Simulation summary

When lithium niobate (LiNbO₃) [R-3c] is calculated with HSE06@PBE, the calculated band gap is 3.48 eV. When LiNbO3 (R3c) is measured, the optical gap is 3.8 eV (single crystal, onset of fundamental absorption, approximate).
When cubic cesium lead bromide (at 1.5 GPa) is calculated with DFT (LDA), the calculated band gap is 1.27 eV.
We ran HSE06@PBE on GeSi₅N₈ [Pm] (+2% biaxial strain in the (001) plane, other dimensions held) and found that its calculated band gap is 5.22 eV.
When HfVSe₄ [Pc] (+0.75% biaxial strain in the (001) plane) is calculated with DFT (LDA), the calculated band gap is 0.00 eV.
When LiBSiS4 [I-4] is calculated with DFT-PBEsol, the calculated band gap is 2.91 eV.
When K5AuPSb [P63mc] (on the lattice of K5AuPAs) is calculated with DFT-PBE, the calculated band gap is 1.06 eV.
We ran DFT-r2SCAN on Na₂Mg₂CSe [Pmm2] and found that its calculated band gap is 0.00 eV.
We ran GLLB-SC on GaAlO₃ [P2₁] (+0.75% uniaxial strain along [100]) and found that its calculated band gap is 6.62 eV. In experiments on GaAlO3 (alloy, R-3c), the band gap is 6.45 eV (film, XPS energy-loss onset).
When a sheet of Ga₃Se₂S (-1.5% biaxial strain in its plane) is calculated with HSE06@PBE, the calculated band gap is 3.11 eV.
We ran DFT-PBEsol on CuPt-type InGaAs₂ and found that its calculated band gap is 0.00 eV. In the lab, Ga0.5In0.5As (alloy) shows a band gap of 0.8 eV (polycrystal, 100 K, direct, n = 5e16 to 2.5e18 cm-3, photoconductivity).
When Al₂AsSb [R3m] (+1.6% biaxial strain in the (10-10) plane) is calculated with DFT (LDA), the calculated band gap is 0.39 eV.
We ran DFT-PBEsol on Ti₃PdSi₄ [Pm] and found that its calculated band gap is 0.00 eV.